Simulation summary

InGa2As2Sb (Imm2), -1% (001) biaxial strain; PET-OMat-S (machine-learned potential); strain-induced change in total energy 1.328 meV atom⁻¹; mean in-plane stress σ∥ (positive = tensile) -0.758 GPa
Cd2Mg2S3Te (P3m1); MACE-MPA-0 (machine-learned potential) (remark: without LO-TO splitting); highest phonon wavenumber at q = 0 (without LO–TO splitting) 342 1/cm
CdZnO2 (R-3m); DFT (PBEsol); electronic DOS in a window of about ±0.2 eV centered on the Fermi energy 0.155 states/eV per atom
Cd2AsCl (P3m1), at 3 GPa; DFT (PBEsol) (remark: without LO-TO splitting); highest phonon wavenumber at q = 0 (without LO–TO splitting) 220 1/cm
ReCrO4 (Immm), +0.75% strain applied along the [001] axis; DFT (PBE); electronic DOS in a window of about ±0.4 eV centered on the Fermi energy 0.352 states/eV per atom; largest atomic spin magnetic moment 2.462 Bohr magnetons; strain-induced change in total energy 0.525 meV atom⁻¹; uniaxial stress σ (positive in tension) 2.673 GPa [observed: unstrained ReCrO4 (C2/m): ordered moment 1.91 μB (for Cr, 2 K, neutron powder diffraction)]
NbTiN2 (P4/mmm), using the HfTiN2 cell parameters; rev-vdW-DF2; Debye temperature derived from elastic moduli 713.5 K
MgMnGe (P4/nmm), -1.5% strain applied along the [001] axis; DFT (PBE); electronic DOS in a window of about ±0.2 eV centered on the Fermi energy 0.583 states/eV per atom; near-EF spin polarization -28.51 %; largest atomic spin magnetic moment 2.180 Bohr magnetons; strain-induced change in total energy 1.768 meV atom⁻¹; uniaxial stress σ (positive in tension) -2.230 GPa [observed: unstrained MgMnGe (P4/nmm): ordered moment 2.9 μB (powder, for Mn, 2 K, neutron diffraction)]
BaSrNb2O6 (P4/mmm); DFT (PBE) (remark: doubtful); electronic DOS in a window of about ±0.2 eV centered on the Fermi energy 0.262 states/eV per atom